First-principles data

## silica (SiO2) (space group C2, #5), +1.5% (001) biaxial strain
GLLB-SC results
calculated lowest direct bandgap: 10.01 eV
measured: unstrained SiO2 (P42/mnm): optical gap 8.75 eV (single crystal, 290 K, optical absorption threshold)

## KBiO2 (space group R-3m)
DFT (r2SCAN) results
calculated lowest direct bandgap: 2.088 eV

## Ga4Se3S (space group P3m1, #156), biaxially strained by -3.6% in the (0001) plane, cell otherwise fixed
GW (G₀W₀@PBE) results
calculated lowest direct bandgap: 2.603 eV

## Sr2CrN3 (space group P-1, #2), under 3 GPa
MS2 results
calculated lowest direct bandgap: 1.169 eV